| Compound | Space group | Case | Method | Remark | Result | experimental value |
|---|---|---|---|---|---|---|
| RuPtNi2 intermetallic | I-4m2 | - | PBEsol | - | near-Fermi-level density of states (DOS, window half-width ≈ 0.2 eV) 1.329 states/eV per atom; average electron speed at the Fermi level 2.614 10⁵ m/s; G_VRH 122.8 GPa; Young's modulus (Voigt–Reuss–Hill average) 321.3 GPa; C11 375.3 GPa; C12 235.6 GPa | - |
| BeZn2Te2Se | Cm | - | PBEsol | - | mean atomic volume 24.1 Å^3/atom | - |
| Ta4GaSe4S4 | F-43m | - | r2SCAN | - | theoretical energy band gap 0.00 eV | - |
| arsenic triselenide | C2/m | free-standing 2D crystal, number of layers: 2 | rev-vdW-DF2 | - | theoretical energy band gap 0.71 eV | bulk As2Se3 (phase not stated): optical gap = 1.78 eV (single crystal, 298 K, photon energy where absorption coefficient is 100 cm-1) |
| mercury lead oxide (HgPbO3) | R-3 | (11-20) surface plane, 8.7 Å thick film | r2SCAN | - | mean nearest-neighbour distance 2.121 Å; extent of the slab's atomic coordinates along the surface normal 8.131 Å; shortest interatomic distance 2.001 Å | - |
| NaCdSbS3 | C2/c | (001) surface, 16.5 Å film | LDA | - | VBM depth below vacuum 5.00 eV | - |
| MnPt2Al4 intermetallic | R-3m | (10-11) surface plane, 10.8 Å thick film | r2SCAN | doubtful | WF 4.60 eV | - |
| cesium neptunium bromide (Cs2NpBr6) | Fm-3m | substitutional K impurity at the Cs site, substitution level 1/8 | r2SCANh | doubtful | theoretical widest band gap in the vicinity of the Fermi level 2.521 eV; theoretical highest occupied to lowest unoccupied eigenvalue gap 2.521 eV | - |
| CaNi2SiAs | I4mm | neutral native As interstitial, 25-atom supercell | r2SCAN | - | largest displacement magnitude among host-lattice atoms 1.067 Å | - |
| AlB2 | P6/mmm | - | r2SCAN+SOC | - | near-Fermi-level density of states (DOS, window half-width ≈ 0.4 eV) 0.100 states/eV per atom | - |
| LaRhZn11 intermetallic | P-1 | neutral Zn monovacancy (next to 2 La, 1 Rh and 9 Zn), 26-atom cell, μi = μi(pure element) | PBEsol | - | formation energy E_f 1.09 eV | - |
| CoRhAs2S2 | P21 | - | HLE17 | - | strong-absorption onset (α = 10 μm⁻¹) 1.327 eV; reflectance (589 nm) 52.84 %; n(589 nm) 4.594; Im(ñ) at 589 nm 2.770; n(193 nm) 1.187; Im(ñ) at 193 nm 1.980 | - |
| Mg8Pt2Ni intermetallic | C2/m | (110) surface plane, 8.5 Å thick film | SOGGA | - | near-Fermi-level density of states (DOS, window half-width ≈ 0.2 eV) 0.428 states/eV per atom | - |
| wolframite-type gallium tantalate | - | substitutional Bi impurity at the Ta site, substitution level 1/8 | HISS | - | theoretical widest band gap in the vicinity of the Fermi level 4.543 eV; theoretical highest occupied to lowest unoccupied eigenvalue gap 4.543 eV | undoped GaTaO4 (P2/c): band gap = 4.61 eV (powder, diffuse reflectance) |
| Ta3Nb4Co6 intermetallic | R-3m | (10-11) surface plane, 12.6 Å thick film | PBEsol | - | WF 4.23 eV | - |
| ordered CdS0.4Se0.6 | C2 | neutral O in an interstitial position, 40-atom supercell | HSE06 | - | largest displacement magnitude among host-lattice atoms 0.625 Å | - |